First-principles data

In$_{2}$SeSH$_{2}$ (space group P1), 1/1 superlattice
functional: MS2
calculated electronic band gap: 1.90 eV

ordered Ta$_{1.5}$Nb$_{1.5}$Pt (space group R$\bar{3}$), 2/2 superlattice
functional: r2SCAN
V/N: 17.2 Å^3/atom

LaRu$_{2}$AsSi (space group I4mm)
functional: HSE06
calculated electronic band gap: 0.00 eV

rock-salt HfN (space group Fm$\bar{3}$m)
functional: SCAN
ΔE$_{f}$: -1.96 eV atom⁻¹
expt.: formation enthalpy = -371 kJ/mol

YGa$_{2}$ (space group Fd$\bar{3}$m)
functional: r2SCAN
DOS near E$_{F}$ (about ±0.4 eV): 0.398 states/eV per atom

CdNiSn$_{2}$N$_{4}$ (space group I$\bar{4}$), 1/1 superlattice
functional: PBEsol
DOS near E$_{F}$ (about ±0.4 eV): 0.342 states/eV per atom
spin polarization P close to the Fermi level: -77.09 %
largest local spin magnetic moment μ$_{spin}$: 1.337 Bohr magnetons

CeSnO$_{4}$ (space group R$\bar{3}$m), 1/1 superlattice
functional: r2SCAN0
V/N: 11.8 Å^3/atom

fluorite-type PtAl2 (space group Fm-3m)
functional: MACE-MPA-0 (machine-learned potential)
ΔE$_{f}$: -0.90 eV atom⁻¹
expt.: formation enthalpy = -252 kJ/mol (quoted from the de Boer and Pretorius compilations)

Mo$_{3}$Rh (space group Pm$\bar{3}$n)
functional: r2SCAN
ΔE$_{f}$: 0.01 eV atom⁻¹

AgAu$_{2}$InBi$_{2}$ (space group P$\bar{4}$m2)
functional: r2SCAN
ΔE$_{f}$: -0.03 eV atom⁻¹

Sc$_{2}$SeSF$_{2}$ (space group P2$_{1}$/m), 2/2 superlattice
functional: HSE06
mass density: 4.591 g/cm³
mean NN distance: 2.413 Å
unit-cell parameter a: 6.712 Å
b: 3.579 Å
unit-cell edge length c: 7.196 Å
angle between the a and c axes of the conventional cell: 90.07 degrees

SrCaAg$_{2}$P$_{2}$ (space group P$\bar{3}$m1)
functional: r2SCAN
elastic stiffness c33: 83.93 GPa
elastic stiffness c44: 33.41 GPa
ν (Hill average): 0.249
aggregate compressional wave velocity V$_{P}$: 4.798 km/s
transverse elastic wave velocity in the polycrystal: 2.772 km/s
Debye temperature from elastic constants: 326.6 K

CrMoO$_{4}$ (space group R3m), 1/1 superlattice
functional: r2SCAN+rVV10
V/N: 10.4 Å^3/atom

Nd$_{2}$InTl (space group P4/mmm)
functional: LDA
magnetic moment: 1.86 Bohr magnetons per atom

HfIrSi (space group Pnma)
functional: r2SCAN
mass density: 14.07 g/cm³
mean NN distance: 2.551 Å
unit-cell parameter a: 6.482 Å
b: 3.938 Å
unit-cell edge length c: 7.375 Å
mean Ir–neighbor distance (12 nearest neighbors): 2.799 Å
expt.: a = 6.643, b = 3.93, c = 7.376 Å (orthorhombic Co2Si-type, Pnma setting, powder X-ray diffraction, on the paper's own axes)

Sr$_{2}$SiGeO$_{6}$ (space group Pmma), 2/2 superlattice
functional: SevenNet-l3i5 (machine-learned potential)
compression modulus: 181 GPa

TaNi$_{3}$Al$_{2}$ (space group P4/mmm)
functional: PET-OMat-S (machine-learned potential)
compression modulus: 173 GPa

CsScO2 (space group R-3m)
functional: PBEsol
ΔE$_{f}$: -2.67 eV atom⁻¹

Sr4SeSTe2 (space group Pmm2)
functional: r2SCAN
remark: doubtful
electron effective mass m*: 0.38 m_e

Fe$_{6}$Sc$_{2}$N (space group P4/mmm)
functional: PBEsol+DMFT
largest local d moment surviving at long times in the paramagnet: 1.537 Bohr magnetons
largest instantaneous d-electron local moment: 2.170 Bohr magnetons

Y$_{2}$Pt$_{4}$PbGe (space group P$\bar{6}$m2), 2/2 superlattice
functional: PET-OMat-S (machine-learned potential)
polycrystalline shear modulus in the Voigt-Reuss-Hill approximation: 31.17 GPa
Hill-averaged Young's modulus: 85.93 GPa
ν (Hill average): 0.378
aggregate compressional wave velocity V$_{P}$: 3.549 km/s
transverse elastic wave velocity in the polycrystal: 1.570 km/s
Debye temperature from elastic constants: 193.3 K

Y2SnGe (space group C2/m), 4 + 4 superlattice
functional: HISS
DOS near E$_{F}$ (about ±0.4 eV): 0.399 states/eV per atom

GeSb2Se4, sheet, two layers, turned 180°, Se over Ge
functional: MS2
remark: doubtful: the k-mesh, or the interpolation on it, may be too coarse
work function φ: 5.61 eV

Ta$_{3}$W$_{3}$Au$_{2}$ (space group R32), 1/1 superlattice
functional: HSE06
V/N: 16.8 Å^3/atom